First-principles data

According to MACE-MPA-0 (machine-learned potential), hexagonal SiO₂ (space group P6₂22) (uniaxially strained by +0.5% along [1-100]) has a volume per atom of 14 A^3/atom. When unstrained SiO2 (P6222) is measured, the volume is 13.23 Å³/atom (diffraction). At the PET-OMat-S (machine-learned potential) level, fluorite HfO₂ (external pressure of 4 GPa) shows a volume per atom of 11 A^3/atom. When HfO2 (Fm-3m) at ambient pressure is measured, the volume is 11.15 Å³/atom (diffraction).